{"compound": "silver aluminum tin telluride AgAlSnTe4", "space_group": "I-4, tetragonal", "system": "Zn atom occupying an Al lattice site, sublattice concentration 1/5", "method": "WC", "theoretical largest eigenvalue gap in the neighborhood of the Fermi level [eV]": 0.592, "theoretical HOMO-LUMO gap [eV]": 0.000}
{"compound": "scandium thallium indium bromide ScTl2InBr6", "space_group": "R3, rhombohedral", "method": "DD-r2SCANH", "theoretical largest eigenvalue gap in the neighborhood of the Fermi level [eV]": 4.072, "theoretical HOMO-LUMO gap [eV]": 4.072}
{"compound": "In2Al5P2As5", "space_group": "Cm", "method": "LDA", "theoretical largest eigenvalue gap in the neighborhood of the Fermi level [eV]": 0.988, "theoretical HOMO-LUMO gap [eV]": 0.988}
{"compound": "akimotoite (magnesium metasilicate)", "system": "As atom occupying a Si lattice site, sublattice concentration 1/8", "method": "HSE12s", "theoretical largest eigenvalue gap in the neighborhood of the Fermi level [eV]": 4.047, "theoretical HOMO-LUMO gap [eV]": 1.695, "total spin moment ms of the cell [μB]": 1, "largest on-site spin moment [μB]": 0.252, "experiment": "undoped MgSiO3 (enstatite, Pbca): band gap 8.8 eV (300 K, normal-incidence specular reflectance)"}
{"compound": "Ga2InB2P5", "space_group": "R3m, rhombohedral", "method": "HISS", "theoretical largest eigenvalue gap in the neighborhood of the Fermi level [eV]": 1.029, "theoretical HOMO-LUMO gap [eV]": 1.029}
{"compound": "Ga5As3Se3", "space_group": "Pmm2", "system": "Hg substituting for Ga (next to 3 As and 1 Se), 1 in 30", "method": "HSE", "remark": "doubtful: the run may have ended in a false, metastable or unconverged electronic or spin state", "theoretical largest eigenvalue gap in the neighborhood of the Fermi level [eV]": 1.341, "theoretical HOMO-LUMO gap [eV]": 0.000, "experiment": "undoped Ga2.5As1.5Se1.5 (alloy, sphalerite, F-43m): band gap 1.6 eV (conductivity and Hall vs temperature)"}
{"compound": "half-Heusler IrZrAs", "system": "Ru atom occupying an Ir lattice site, sublattice concentration 1/8", "method": "GGA-PBEsol", "theoretical largest eigenvalue gap in the neighborhood of the Fermi level [eV]": 0.455, "theoretical HOMO-LUMO gap [eV]": 0.000}
{"compound": "GeBi2Te4", "space_group": "R-3m, rhombohedral", "system": "Hg atom occupying a Bi lattice site, sublattice concentration 1/8", "method": "HSE", "theoretical largest eigenvalue gap in the neighborhood of the Fermi level [eV]": 1.076, "theoretical HOMO-LUMO gap [eV]": 0.000, "experiment": "undoped GeBi2Te4 (R-3m): band gap 0.23 eV"}
{"compound": "ZnBr2", "system": "neutral Br vacancy in a sheet, 36-atom cell", "method": "LDA", "theoretical largest eigenvalue gap in the neighborhood of the Fermi level [eV]": 3.050, "theoretical HOMO-LUMO gap [eV]": 0.000}
{"compound": "beta-CuCNS", "space_group": "P6_3mc, hexagonal", "system": "Se atom occupying a N lattice site, sublattice concentration 1/8", "method": "optB88-vdW", "theoretical largest eigenvalue gap in the neighborhood of the Fermi level [eV]": 1.251, "theoretical HOMO-LUMO gap [eV]": 0.000, "experiment": "undoped CuCNS (P63mc): band gap 3.6 eV"}
{"compound": "LaGe2TaO8", "space_group": "I-4, tetragonal", "system": "Ba atom occupying a La lattice site, sublattice concentration 1/4", "method": "HSE", "remark": "doubtful: the run may have ended in a false, metastable or unconverged electronic or spin state", "theoretical largest eigenvalue gap in the neighborhood of the Fermi level [eV]": 3.222, "theoretical HOMO-LUMO gap [eV]": 0.000}
{"compound": "CdAt2", "space_group": "R-3m, rhombohedral", "method": "M06", "theoretical largest eigenvalue gap in the neighborhood of the Fermi level [eV]": 2.453, "theoretical HOMO-LUMO gap [eV]": 2.453}